Relaxed structures from a DFT study of Re on Nb's site in LiNbO3 (R3c)

They can include metastable forms and reference structures, such as a clean host or a free molecule. Learned potentials proposed many of the starting structures, and made any amorphous part.

A periodic cell (Li16Nb15O48Re, charge +2), relaxed in r2SCAN with forces of up to 0.29 eV/Å left:
80
Lattice="-5.1376 -8.8986 0 -10.2753 0 0 -5.1376 -2.9662 -9.2559" pbc="T T T"
Li -12.825 -7.371 -9.235
Li -7.753 -7.417 -9.235
Li -10.245 -3.004 -9.238
Nb -17.957 -10.39 -8.561
Nb -12.839 -10.36 -8.56
Nb -15.427 -5.938 -8.557
Nb -10.273 -5.931 -8.567
O -14.499 -10.581 -7.665
O -17.32 -8.854 -7.66
O -14.421 -7.271 -7.661
O -9.263 -7.278 -7.679
O -11.948 -6.143 -7.683
O -9.617 -4.383 -7.677
O -9.396 -10.639 -7.607
O -12.145 -8.863 -7.64
O -6.802 -6.093 -7.643
O -14.777 -4.348 -7.604
O -11.881 -2.849 -7.639
O -6.652 -2.826 -7.601
Li -10.241 -8.851 -6.971
Li -12.809 -4.505 -6.968
Li -7.764 -4.45 -6.97
Li -15.41 -8.9 -6.907
Re -5.139 -2.96 -6.312
Nb -12.848 -7.418 -6.234
Nb -7.703 -7.414 -6.234
Nb -10.278 -2.958 -6.235
O -10.927 -10.462 -5.419
O -16.093 -10.322 -5.363
O -13.84 -8.776 -5.362
O -8.737 -8.775 -5.374
O -16.311 -7.597 -5.356
O -13.508 -5.846 -5.371
O -8.36 -5.849 -5.351
O -11.307 -4.314 -5.352
O -6.026 -4.233 -5.425
O -8.589 -3.175 -5.364
O -13.882 -3.104 -5.406
O -11.167 -7.629 -5.342
Li -10.277 -5.928 -4.674
Li -7.689 -10.331 -4.593
Li -15.381 -5.968 -4.593
Li -7.759 -1.492 -4.59
Nb -15.411 -8.897 -3.919
Nb -10.238 -8.832 -3.891
Nb -12.804 -4.506 -3.891
Nb -7.778 -4.451 -3.887
O -11.936 -9.098 -3.08
O -6.817 -9.088 -3.053
O -6.714 -5.795 -3.074
O -4.248 -4.634 -3.083
O -12.178 -2.915 -3.073
O -7.022 -2.91 -3.079
O -4.145 -1.362 -3.078
O -14.732 -7.353 -3.047
O -9.567 -7.341 -2.988
O -11.854 -5.841 -2.989
O -9.413 -4.616 -2.994
O -9.277 -1.363 -3.049
Li -12.874 -7.457 -2.314
Li -7.657 -7.428 -2.312
Li -5.137 -2.968 -2.34
Li -10.292 -2.92 -2.31
Nb -5.14 -5.918 -1.618
Nb -7.697 -1.486 -1.617
Nb -2.579 -1.489 -1.619
Nb -10.277 -5.928 -1.543
O -13.516 -8.836 -0.739
O -8.367 -8.845 -0.712
O -11.254 -7.311 -0.681
O -6.142 -7.286 -0.734
O -13.761 -6.129 -0.701
O -8.602 -6.087 -0.672
O -10.983 -4.399 -0.681
O -5.826 -4.386 -0.745
O -3.567 -2.851 -0.746
O -8.708 -2.823 -0.711
O -11.175 -1.671 -0.726
O -6.028 -1.662 -0.737
Li -15.408 -8.897 -0.094

A periodic cell (Li16Nb15O48Re, atomic moments summing to 1.9 μB), relaxed in r2SCAN with forces of up to 0.19 eV/Å left:
80
Lattice="-5.1376 -8.8986 0 -10.2753 0 0 -5.1376 -2.9662 -9.2559" pbc="T T T"
Li -7.708 -7.423 -9.253
Li -12.839 -7.386 -9.249
Nb -17.957 -10.374 -8.568
Nb -12.842 -10.372 -8.557
Nb -15.428 -5.943 -8.557
Nb -10.268 -5.928 -8.547
O -14.514 -10.573 -7.67
O -12.156 -8.853 -7.654
O -17.285 -8.824 -7.674
O -14.424 -7.291 -7.668
O -9.292 -7.299 -7.67
O -11.956 -6.118 -7.675
O -6.834 -6.105 -7.678
O -9.585 -4.399 -7.659
O -11.844 -2.85 -7.684
O -9.329 -10.561 -7.617
O -14.804 -4.394 -7.591
O -6.677 -2.82 -7.617
Li -15.411 -8.908 -6.932
Li -10.256 -8.898 -6.938
Li -12.842 -4.454 -6.944
Li -7.703 -4.453 -6.925
Re -5.126 -2.933 -6.327
Nb -12.848 -7.417 -6.235
Nb -7.698 -7.422 -6.244
Nb -10.285 -2.959 -6.236
O -16.108 -10.315 -5.365
O -13.839 -8.785 -5.358
O -8.705 -8.774 -5.362
O -11.174 -7.605 -5.351
O -13.532 -5.879 -5.359
O -8.385 -5.874 -5.363
O -11.3 -4.322 -5.367
O -13.807 -3.158 -5.365
O -10.952 -10.386 -5.348
O -16.304 -7.584 -5.35
O -6.134 -4.275 -5.281
O -8.628 -3.142 -5.338
Li -7.715 -10.374 -4.635
Li -10.255 -5.923 -4.631
Li -5.127 -5.906 -4.628
Li -7.715 -1.508 -4.617
Nb -7.638 -4.455 -3.963
Nb -15.41 -8.893 -3.92
Nb -10.279 -8.914 -3.94
Nb -12.855 -4.452 -3.929
O -11.963 -9.083 -3.052
O -12.166 -2.906 -3.055
O -4.147 -1.375 -3.054
O -6.82 -9.083 -3.05
O -14.723 -7.366 -3.031
O -9.596 -7.388 -3.03
O -11.866 -5.809 -3.036
O -6.715 -5.839 -3.024
O -9.376 -4.655 -3.049
O -4.248 -4.642 -3.034
O -7.055 -2.909 -3.003
O -9.299 -1.361 -3.03
Li -10.256 -2.985 -2.353
Li -12.835 -7.42 -2.306
Li -7.704 -7.433 -2.332
Li -5.144 -2.977 -2.328
Nb -10.248 -5.906 -1.64
Nb -5.148 -5.93 -1.606
Nb -7.698 -1.477 -1.611
Nb -2.571 -1.488 -1.616
O -13.529 -8.827 -0.727
O -8.383 -8.846 -0.719
O -11.258 -7.276 -0.737
O -6.122 -7.309 -0.716
O -13.751 -6.111 -0.707
O -8.593 -6.109 -0.701
O -10.959 -4.385 -0.722
O -5.83 -4.39 -0.73
O -8.708 -2.812 -0.689
O -3.565 -2.85 -0.735
O -6.03 -1.653 -0.72
O -11.178 -1.65 -0.714
Li -15.401 -8.889 -0.058
Li -10.273 -8.885 0

A periodic cell (Li16Nb15O48Re, charge -2), relaxed in r2SCAN with forces of up to 0.46 eV/Å left:
80
Lattice="-5.1376 -8.8986 0 -10.2753 0 0 -5.1376 -2.9662 -9.2559" pbc="T T T"
Li -15.423 -11.835 -9.235
Li -17.969 -7.43 -9.249
Nb -17.966 -10.391 -8.615
Nb -12.865 -10.354 -8.557
Nb -15.402 -5.98 -8.598
Nb -10.279 -5.922 -8.528
O -14.409 -7.314 -7.66
O -9.314 -7.303 -7.657
O -11.96 -6.097 -7.652
O -6.846 -6.089 -7.656
O -9.563 -4.404 -7.651
O -11.818 -2.875 -7.677
O -14.54 -10.556 -7.647
O -9.261 -10.597 -7.581
O -17.302 -8.813 -7.648
O -12.142 -8.847 -7.64
O -6.688 -2.791 -7.621
O -14.862 -4.436 -7.525
Li -15.427 -8.907 -6.943
Li -10.241 -8.939 -6.919
Li -12.883 -4.418 -6.919
Li -7.687 -4.435 -6.921
Re -5.141 -2.952 -6.367
Nb -7.655 -7.414 -6.287
Nb -12.856 -7.418 -6.223
Nb -10.307 -2.951 -6.236
O -8.401 -5.882 -5.353
O -10.919 -10.36 -5.336
O -16.12 -10.309 -5.344
O -13.828 -8.798 -5.339
O -8.689 -8.741 -5.333
O -16.282 -7.576 -5.339
O -11.18 -7.595 -5.343
O -13.541 -5.896 -5.335
O -11.273 -4.34 -5.348
O -13.771 -3.196 -5.323
O -8.636 -3.133 -5.339
O -6.151 -4.241 -5.196
Li -7.739 -10.38 -4.667
Li -10.271 -5.94 -4.608
Li -5.125 -5.896 -4.596
Li -7.69 -1.528 -4.629
Nb -10.277 -8.961 -3.989
Nb -7.626 -4.497 -4.014
Nb -15.417 -8.888 -3.904
Nb -12.867 -4.389 -3.944
O -11.966 -9.067 -3.031
O -6.82 -9.061 -3.022
O -14.709 -7.371 -3.018
O -9.614 -7.389 -3.019
O -6.694 -5.865 -3.005
O -11.868 -5.801 -3.041
O -9.376 -4.634 -3.006
O -4.226 -4.64 -2.993
O -12.141 -2.889 -3.021
O -7.078 -2.906 -2.974
O -9.319 -1.357 -3.012
O -4.128 -1.384 -3.037
Li -12.818 -7.402 -2.314
Li -7.744 -7.417 -2.314
Li -10.246 -2.992 -2.32
Li -5.158 -2.979 -2.323
Nb -10.246 -5.919 -1.703
Nb -7.654 -1.481 -1.658
Nb -5.172 -5.927 -1.601
Nb -2.575 -1.485 -1.597
O -8.391 -8.851 -0.701
O -13.528 -8.832 -0.718
O -11.235 -7.266 -0.715
O -6.103 -7.317 -0.693
O -13.759 -6.101 -0.695
O -8.576 -6.11 -0.718
O -10.967 -4.39 -0.705
O -5.836 -4.383 -0.71
O -3.555 -2.853 -0.715
O -6.004 -1.656 -0.712
O -11.181 -1.631 -0.691
O -8.701 -2.768 -0.643
Li -15.384 -8.895 -0.021
Li -7.716 -4.433 -0.004

A periodic cell (Li16Nb15O48Re, charge -2, atomic moments summing to 2 μB), relaxed in r2SCAN with forces of up to 0.20 eV/Å left:
80
Lattice="-5.1376 -8.8986 0 -10.2753 0 0 -5.1376 -2.9662 -9.2559" pbc="T T T"
Li -15.424 -11.833 -9.255
Li -17.961 -7.434 -9.253
Nb -17.963 -10.418 -8.621
Nb -12.857 -10.352 -8.564
Nb -15.394 -5.983 -8.604
Nb -10.277 -5.924 -8.539
O -14.536 -10.557 -7.671
O -12.137 -8.838 -7.666
O -14.403 -7.338 -7.67
O -9.316 -7.304 -7.668
O -11.958 -6.097 -7.665
O -6.843 -6.1 -7.667
O -9.57 -4.402 -7.658
O -11.828 -2.871 -7.682
O -9.32 -10.599 -7.617
O -17.32 -8.84 -7.643
O -14.824 -4.464 -7.568
O -6.736 -2.782 -7.613
Li -15.431 -8.914 -6.954
Li -10.25 -8.931 -6.915
Li -7.694 -4.453 -6.941
Li -12.872 -4.436 -6.926
Re -5.13 -2.968 -6.38
Nb -7.653 -7.413 -6.3
Nb -12.86 -7.426 -6.235
Nb -10.294 -2.956 -6.24
O -16.12 -10.319 -5.354
O -16.278 -7.582 -5.35
O -11.182 -7.579 -5.354
O -8.398 -5.871 -5.357
O -11.263 -4.34 -5.359
O -8.629 -3.129 -5.351
O -10.922 -10.315 -5.312
O -13.83 -8.806 -5.349
O -8.691 -8.724 -5.329
O -13.538 -5.905 -5.342
O -6.142 -4.237 -5.251
O -13.738 -3.181 -5.315
Li -7.742 -10.363 -4.647
Li -10.267 -5.944 -4.612
Li -5.121 -5.898 -4.62
Li -7.681 -1.525 -4.635
Nb -10.282 -8.969 -4.007
Nb -7.647 -4.496 -4.015
Nb -12.876 -4.38 -3.963
Nb -15.414 -8.89 -3.914
O -11.969 -9.061 -3.033
O -6.814 -9.06 -3.032
O -14.71 -7.37 -3.024
O -9.619 -7.373 -3.021
O -6.698 -5.852 -3.027
O -11.872 -5.788 -3.048
O -9.377 -4.613 -3.032
O -4.243 -4.644 -3.017
O -12.135 -2.893 -3.027
O -7.081 -2.921 -2.979
O -9.318 -1.361 -3.027
O -4.126 -1.369 -3.026
Li -12.816 -7.397 -2.328
Li -7.749 -7.418 -2.33
Li -10.25 -2.988 -2.321
Li -5.154 -2.974 -2.337
Nb -10.251 -5.921 -1.717
Nb -7.654 -1.48 -1.67
Nb -5.158 -5.929 -1.608
Nb -2.577 -1.49 -1.604
O -13.539 -8.83 -0.722
O -8.392 -8.848 -0.706
O -11.26 -7.257 -0.707
O -6.113 -7.316 -0.713
O -13.76 -6.101 -0.701
O -8.584 -6.11 -0.731
O -10.968 -4.394 -0.721
O -5.838 -4.392 -0.724
O -3.557 -2.861 -0.722
O -8.705 -2.773 -0.657
O -6.005 -1.659 -0.722
O -11.184 -1.635 -0.713
Li -7.721 -4.432 -0.014
Li -10.263 -0.012 -0.032

A periodic cell (Li16Nb15O48Re, charge -3, atomic moments summing to 1 μB), relaxed in r2SCAN with forces of up to 0.14 eV/Å left:
80
Lattice="-5.1376 -8.8986 0 -10.2753 0 0 -5.1376 -2.9662 -9.2559" pbc="T T T"
Li -15.428 -11.832 -9.227
Li -17.962 -7.438 -9.246
Nb -17.965 -10.398 -8.632
Nb -12.855 -10.35 -8.572
Nb -15.393 -5.985 -8.605
Nb -10.282 -5.928 -8.533
O -14.543 -10.552 -7.662
O -12.133 -8.836 -7.652
O -14.401 -7.338 -7.658
O -9.319 -7.311 -7.654
O -6.842 -6.092 -7.65
O -9.558 -4.409 -7.651
O -11.816 -2.884 -7.671
O -9.276 -10.63 -7.568
O -17.311 -8.829 -7.635
O -11.958 -6.089 -7.643
O -14.833 -4.468 -7.555
O -6.727 -2.777 -7.615
Li -15.429 -8.917 -6.951
Li -10.244 -8.949 -6.91
Li -12.88 -4.416 -6.907
Li -7.688 -4.437 -6.926
Re -5.141 -2.972 -6.379
Nb -7.653 -7.408 -6.295
Nb -10.306 -2.946 -6.255
Nb -12.86 -7.427 -6.23
O -8.623 -3.121 -5.353
O -16.13 -10.315 -5.34
O -10.916 -10.312 -5.308
O -13.822 -8.809 -5.333
O -8.682 -8.728 -5.317
O -16.274 -7.577 -5.342
O -11.176 -7.58 -5.342
O -13.539 -5.911 -5.328
O -8.41 -5.876 -5.348
O -11.258 -4.341 -5.341
O -13.753 -3.198 -5.277
O -6.148 -4.243 -5.241
Li -7.749 -10.375 -4.646
Li -10.276 -5.939 -4.592
Li -5.123 -5.889 -4.598
Li -7.675 -1.531 -4.636
Nb -10.281 -8.963 -4.004
Nb -7.662 -4.489 -4.02
Nb -12.857 -4.371 -3.965
Nb -15.418 -8.893 -3.907
O -11.967 -9.058 -3.02
O -6.814 -9.049 -3.013
O -14.711 -7.382 -3.011
O -9.604 -7.377 -3.012
O -11.86 -5.81 -3.036
O -6.697 -5.85 -3.032
O -4.223 -4.657 -2.991
O -9.38 -4.612 -3.015
O -12.124 -2.884 -3.011
O -7.076 -2.915 -2.977
O -9.32 -1.365 -3.014
O -4.128 -1.373 -3.016
Li -12.817 -7.392 -2.311
Li -7.743 -7.399 -2.309
Li -10.248 -2.995 -2.309
Li -5.15 -2.982 -2.334
Nb -10.264 -5.929 -1.717
Nb -7.651 -1.476 -1.666
Nb -5.167 -5.913 -1.619
Nb -2.578 -1.487 -1.597
O -13.542 -8.834 -0.71
O -8.4 -8.848 -0.699
O -11.241 -7.27 -0.695
O -6.115 -7.315 -0.702
O -13.77 -6.107 -0.665
O -8.574 -6.091 -0.735
O -10.974 -4.393 -0.709
O -5.839 -4.373 -0.714
O -3.542 -2.86 -0.705
O -6.002 -1.656 -0.714
O -11.18 -1.627 -0.701
O -8.697 -2.773 -0.643
Li -15.404 -8.899 -0.014
Li -7.718 -4.439 -0.009

A periodic cell (Li16Nb15O48Re, charge -1, atomic moments summing to 2.9 μB), relaxed in r2SCAN with forces of up to 0.29 eV/Å left:
80
Lattice="-5.1376 -8.8986 0 -10.2753 0 0 -5.1376 -2.9662 -9.2559" pbc="T T T"
Nb -17.958 -10.386 -8.574
Nb -12.856 -10.363 -8.561
Nb -15.411 -5.958 -8.566
Nb -10.273 -5.93 -8.54
O -14.542 -10.563 -7.68
O -17.294 -8.827 -7.67
O -12.151 -8.838 -7.672
O -14.415 -7.318 -7.67
O -9.3 -7.303 -7.663
O -11.957 -6.106 -7.671
O -6.828 -6.107 -7.68
O -9.579 -4.401 -7.661
O -11.844 -2.857 -7.68
O -9.326 -10.581 -7.622
O -14.779 -4.441 -7.602
O -6.735 -2.794 -7.615
Li -15.415 -8.91 -6.942
Li -10.266 -8.92 -6.919
Li -7.697 -4.453 -6.941
Li -12.851 -4.441 -6.909
Re -5.135 -2.963 -6.364
Nb -12.85 -7.42 -6.232
Nb -7.69 -7.417 -6.248
Nb -10.279 -2.958 -6.236
O -16.112 -10.318 -5.359
O -13.836 -8.796 -5.354
O -11.173 -7.59 -5.356
O -8.387 -5.87 -5.367
O -11.267 -4.332 -5.365
O -10.924 -10.317 -5.312
O -8.682 -8.761 -5.35
O -16.296 -7.582 -5.349
O -13.534 -5.899 -5.348
O -6.139 -4.28 -5.286
O -13.743 -3.174 -5.31
O -8.621 -3.13 -5.345
Li -10.268 -5.931 -4.614
Li -5.119 -5.903 -4.624
Li -7.684 -1.507 -4.64
Li -2.593 -1.486 -4.633
Nb -10.304 -8.961 -3.969
Nb -7.636 -4.458 -3.976
Nb -12.879 -4.385 -3.963
Nb -15.411 -8.896 -3.917
O -9.365 -4.631 -3.054
O -11.977 -9.074 -3.031
O -6.814 -9.07 -3.038
O -14.722 -7.371 -3.026
O -9.608 -7.376 -3.05
O -11.864 -5.785 -3.048
O -6.714 -5.839 -3.026
O -4.249 -4.649 -3.022
O -12.141 -2.893 -3.026
O -7.049 -2.906 -3.005
O -9.305 -1.365 -3.026
O -4.138 -1.36 -3.017
Li -12.824 -7.391 -2.324
Li -7.736 -7.426 -2.331
Li -10.256 -2.992 -2.339
Li -5.138 -2.974 -2.331
Nb -10.273 -5.926 -1.692
Nb -5.149 -5.929 -1.607
Nb -7.693 -1.476 -1.62
Nb -2.567 -1.488 -1.604
O -13.539 -8.838 -0.719
O -8.387 -8.846 -0.714
O -11.275 -7.281 -0.738
O -6.124 -7.308 -0.718
O -13.758 -6.11 -0.699
O -8.61 -6.113 -0.728
O -10.953 -4.394 -0.728
O -5.833 -4.39 -0.726
O -3.561 -2.853 -0.724
O -8.704 -2.821 -0.698
O -6.03 -1.655 -0.717
O -11.171 -1.64 -0.709
Li -15.412 -8.896 -0.041
Li -10.277 -8.875 -0.003
Li -12.83 -4.459 -0.004
Li -7.714 -4.443 -0.001

A periodic cell (Li16Nb15O48Re, charge +1, atomic moments summing to 1 μB), relaxed in r2SCAN with forces of up to 0.19 eV/Å left:
80
Lattice="-5.1376 -8.8986 0 -10.2753 0 0 -5.1376 -2.9662 -9.2559" pbc="T T T"
Li -12.836 -7.372 -9.243
Li -7.724 -7.418 -9.239
Li -10.255 -2.982 -9.241
Nb -17.974 -10.377 -8.555
Nb -12.835 -10.352 -8.558
Nb -15.426 -5.94 -8.55
Nb -10.267 -5.931 -8.554
O -14.496 -10.577 -7.666
O -17.306 -8.836 -7.665
O -14.419 -7.292 -7.669
O -9.283 -7.29 -7.669
O -11.953 -6.128 -7.683
O -6.828 -6.102 -7.675
O -9.604 -4.388 -7.664
O -9.389 -10.584 -7.619
O -12.148 -8.852 -7.644
O -14.789 -4.398 -7.584
O -11.876 -2.84 -7.649
O -6.639 -2.811 -7.599
Li -12.824 -4.496 -6.969
Li -15.415 -8.898 -6.918
Li -10.256 -8.88 -6.929
Li -7.714 -4.451 -6.939
Re -5.133 -2.945 -6.306
Nb -12.852 -7.409 -6.235
Nb -7.698 -7.412 -6.237
Nb -10.284 -2.955 -6.234
O -16.103 -10.313 -5.364
O -13.839 -8.773 -5.359
O -8.712 -8.764 -5.359
O -16.304 -7.586 -5.356
O -8.368 -5.853 -5.359
O -13.522 -5.841 -5.375
O -11.314 -4.312 -5.357
O -6.12 -4.232 -5.368
O -13.884 -3.1 -5.394
O -10.951 -10.384 -5.348
O -11.176 -7.597 -5.345
O -8.621 -3.148 -5.342
Li -10.255 -5.933 -4.661
Li -7.694 -10.327 -4.586
Li -5.132 -5.92 -4.626
Li -7.711 -1.496 -4.603
Nb -15.405 -8.892 -3.919
Nb -10.28 -8.894 -3.93
Nb -12.817 -4.497 -3.899
Nb -7.716 -4.439 -3.917
O -11.96 -9.081 -3.05
O -6.711 -5.807 -3.059
O -4.254 -4.627 -3.075
O -12.176 -2.913 -3.071
O -4.141 -1.361 -3.06
O -6.814 -9.084 -3.049
O -14.727 -7.351 -3.042
O -9.599 -7.37 -3.016
O -11.871 -5.834 -2.999
O -9.395 -4.636 -3.029
O -7.04 -2.907 -3.023
O -9.288 -1.358 -3.034
Li -12.866 -7.449 -2.294
Li -7.685 -7.431 -2.334
Li -10.277 -2.951 -2.318
Li -5.14 -2.965 -2.337
Nb -10.259 -5.938 -1.588
Nb -5.142 -5.919 -1.616
Nb -7.698 -1.478 -1.606
Nb -2.575 -1.486 -1.614
O -13.528 -8.827 -0.724
O -8.368 -8.848 -0.706
O -11.258 -7.294 -0.694
O -6.128 -7.292 -0.725
O -13.751 -6.114 -0.712
O -8.585 -6.104 -0.69
O -10.961 -4.406 -0.709
O -5.827 -4.386 -0.739
O -3.566 -2.851 -0.739
O -8.711 -2.816 -0.698
O -11.172 -1.669 -0.725
O -6.03 -1.652 -0.724
Li -15.401 -8.897 -0.064

A periodic cell (Li38Nb37O114Re, charge +2), relaxed in r2SCAN:
190
Lattice="7.7065 10.3818 4.6279 12.8441 -1.4831 -4.6279 -5.1376 11.8649 -4.6279" pbc="T T T"
O 8.348 9.001 -7.628
O 6.191 10.519 -7.629
O 8.582 11.627 -7.628
Li 5.098 8.907 -6.969
Li 10.291 8.859 -6.968
Li 7.735 13.382 -6.968
Re 7.707 10.384 -6.339
Nb 10.284 5.932 -6.232
Nb 2.565 10.375 -6.232
Nb 10.272 14.838 -6.231
O 12.152 3.026 -5.351
O 9.284 4.582 -5.352
O 6.827 5.755 -5.351
O 4.502 7.506 -5.365
O 9.59 7.511 -5.387
O 11.801 9.044 -5.365
O 6.829 9.104 -5.441
O -0.887 10.211 -5.351
O 4.279 10.188 -5.387
O 9.253 10.263 -5.441
O 7.038 11.782 -5.44
O 1.896 11.917 -5.352
O 12.155 11.935 -5.351
O 9.251 13.448 -5.388
O 4.139 13.458 -5.351
O 6.819 14.598 -5.365
O 11.942 14.648 -5.352
O 11.855 17.91 -5.351
O 11.949 5.765 -5.342
O 1.587 9.018 -5.342
O 9.585 16.365 -5.342
Li 10.274 2.983 -4.621
Li 2.567 7.399 -4.622
Li 7.742 7.383 -4.589
Li 12.86 7.423 -4.622
Li 0.015 11.859 -4.621
Li 5.089 11.852 -4.588
Li 10.289 11.915 -4.589
Li 7.693 16.326 -4.622
Li 12.832 16.306 -4.62
Nb 10.262 0.034 -3.949
Nb 7.71 4.442 -3.913
Nb 12.831 4.448 -3.905
Nb 10.306 8.84 -3.906
Nb 0.005 8.91 -3.905
Nb 5.072 8.902 -3.906
Nb -2.532 13.343 -3.949
Nb 2.56 13.349 -3.913
Nb 7.742 13.404 -3.906
Nb 12.849 13.355 -3.913
Nb 10.283 17.787 -3.905
Nb 15.391 17.77 -3.948
O 6.142 7.561 -3.09
O 8.586 8.724 -3.096
O 5.83 10.45 -3.096
O 10.933 10.438 -3.09
O 8.703 11.974 -3.096
O 6.045 13.149 -3.09
O 8.624 -0.187 -3.035
O 5.813 1.539 -3.043
O 10.981 1.517 -3.027
O 3.556 3.088 -3.035
O 8.71 3.073 -3.042
O 13.836 3.088 -3.042
O 6.031 4.267 -3.033
O 11.161 4.258 -3.029
O 3.249 6.007 -3.048
O 8.393 5.985 -3.048
O 13.521 5.988 -3.029
O 0.994 7.544 -3.03
O 11.249 7.511 -3.018
O -1.675 8.722 -3.041
O 13.725 8.709 -3.048
O 3.449 8.751 -3.018
O 16.099 10.434 -3.035
O 0.676 10.452 -3.029
O -1.607 11.979 -3.027
O 3.557 11.986 -3.049
O 13.841 11.99 -3.033
O 0.875 13.168 -3.042
O 11.17 13.175 -3.049
O 16.312 13.164 -3.043
O -1.906 14.872 -3.035
O 3.248 14.89 -3.033
O 8.422 14.885 -3.017
O 13.535 14.905 -3.041
O 0.996 16.444 -3.043
O 6.147 16.431 -3.048
O 11.283 16.436 -3.029
O 16.402 16.461 -3.035
O 3.465 17.624 -3.035
O 8.605 17.615 -3.029
O 13.747 17.65 -3.028
O 10.96 19.337 -3.041
Li 7.7 1.475 -2.299
Li -0.007 5.932 -2.301
Li 5.139 5.948 -2.316
Li 10.266 5.909 -2.273
Li 15.418 5.926 -2.301
Li 2.554 10.403 -2.273
Li 7.707 10.382 -2.342
Li 12.832 10.375 -2.316
Li -0.003 14.842 -2.299
Li 5.15 14.824 -2.316
Li 10.302 14.835 -2.273
Li 15.424 14.829 -2.3
Li 7.71 19.288 -2.302
Nb -0.009 2.97 -1.604
Nb 5.139 2.978 -1.611
Nb 10.26 2.956 -1.598
Nb 2.55 7.394 -1.582
Nb 7.704 7.425 -1.616
Nb 12.873 7.409 -1.582
Nb 17.984 7.406 -1.604
Nb 0 11.884 -1.598
Nb 5.148 11.863 -1.616
Nb 10.269 11.857 -1.616
Nb 15.403 11.86 -1.611
Nb 2.578 16.308 -1.61
Nb 7.699 16.342 -1.582
Nb 12.861 16.305 -1.598
Nb 5.146 20.769 -1.604
O 1.874 0.061 -0.725
O 4.135 1.599 -0.71
O 1.655 2.781 -0.704
O 6.807 2.783 -0.726
O 4.448 4.498 -0.721
O 9.6 4.494 -0.715
O 1.567 6.04 -0.715
O 6.7 6.066 -0.747
O 11.853 6.056 -0.721
O 4.239 7.238 -0.729
O 9.376 7.231 -0.733
O 14.538 7.237 -0.715
O 17.317 8.942 -0.705
O 1.887 8.955 -0.721
O 7.02 8.963 -0.746
O 12.165 8.952 -0.729
O 4.143 10.513 -0.733
O 9.28 10.497 -0.746
O 14.432 10.501 -0.721
O 19.562 10.491 -0.725
O 1.661 11.688 -0.715
O 6.821 11.687 -0.746
O 11.948 11.669 -0.747
O 17.099 11.681 -0.71
O 4.473 13.412 -0.747
O 9.602 13.403 -0.733
O 14.739 13.403 -0.726
O 1.575 14.961 -0.726
O 6.717 14.958 -0.728
O 11.86 14.966 -0.715
O 4.241 16.147 -0.722
O 9.38 16.137 -0.721
O 1.887 17.867 -0.71
O 7.016 17.871 -0.715
O 4.149 19.424 -0.705
O 1.685 20.595 -0.725
Li 2.556 4.444 0.022
Li 7.7 4.46 0.007
Li 5.138 8.904 0.006
Li 10.272 8.897 0.006
Li 15.425 8.892 0.022
Li 2.581 13.349 0.006
Li 7.711 13.346 0.006
Li 12.839 13.338 0.006
Li 5.139 17.812 0.022
Nb 5.137 5.936 0.708
Nb 10.28 5.936 0.717
Nb 2.57 10.375 0.718
Nb 7.706 10.382 0.704
Nb 12.841 10.38 0.708
Nb 5.141 14.83 0.708
Nb 10.269 14.833 0.717
O 3.46 5.74 1.594
O 5.822 7.471 1.589
O 10.96 7.473 1.596
O 3.562 9.019 1.595
O 8.706 9.026 1.582
O 13.851 9.026 1.593
O 6.032 10.195 1.582
O 11.17 10.206 1.589
O 8.382 11.925 1.582
O 6.128 13.47 1.589
O 8.599 14.654 1.596
O 5.81 16.381 1.594
Li 7.713 7.428 2.308
Li 5.146 11.854 2.307
Li 10.261 11.863 2.307
Li 7.707 10.383 4.557
